Simulation summary

| Crystal | Space group | Case | Theory | Remark | Electron affinity χ [eV] | experiment |
|---|---|---|---|---|---|---|
| (100)-oriented InScO3 surface | #12 | 17.5 Å thin film | vdW-DF-C09 | - | 4.2 | - |
| indium monosulfide | #194 | ultrathin sheet, 1 ML | LDA | - | 4.9 | - |
| Sb4Se3S3 | Pmn21 | sheet, 2 layers | PBE+D3(BJ) | - | 4.3 | - |
| 2H-tungsten disulfide | #194 | ultrathin sheet, 1 ML | LDA | - | 4.0 | WS2 (R3m): electron affinity = 3.62 eV (film, 1 layer, inverse photoemission with UPS) |
| BiSbSTe2 | - | ultrathin sheet | vdW-DF2 | - | 4.5 | - |
| (110)-oriented B1 barium oxide surface | - | 9.9 Å thin film | PBE | - | 1.3 | BaO (Fm-3m): electron affinity = 0.6 eV (approximate, oxide cathode, photoemission and absorption thresholds) |
| germanium dioxide | - | (101)-cut slab, t ≈ 7 Å, outermost O atoms replaced with S | HSE06 | - | 4.8 | - |
| (11-20)-oriented ordered Cd0.5Zn0.5S0.5Se0.5 surface | #160 | 6.0 Å thin film | HSE06@PBE | - | 3.6 | - |
| MgHgS2 | R3m | (11-20) surface, 8.1 Å film | LDA | - | 4.6 | - |
| zinc tungstate | #15 | ultrathin sheet, 1 ML | HSE06@PBE | - | 3.5 | - |
| (11-20)-oriented AuYS2 surface | #156 | 6.6 Å thin film | PBE | - | 3.3 | - |
| WSSe | #164 | ultrathin sheet, 1 ML | RPBE | doubtful | 3.1 | - |
| NbMoReS6 | - | neutral S vacancy (VS) (next to 2 Nb and 1 Re) in a sheet, 27 atoms per supercell | PBE | - | 4.8 | - |
| wurtzite ZnO | P63mc | (10-10) surface, 11.2 Å film | PBE | - | 4.9 | electron affinity = 4.6 eV (single crystal, (10-10) face, sputtered and annealed, extrapolated to time zero after annealing, ARUPS) |
| SnPS3 | #148 | ultrathin sheet, 2 monolayers | PBEsol | - | 4.2 | - |
| AuCuO4F2 | #5 | ultrathin sheet, 1 ML | PBE+D3 | - | 5.5 | - |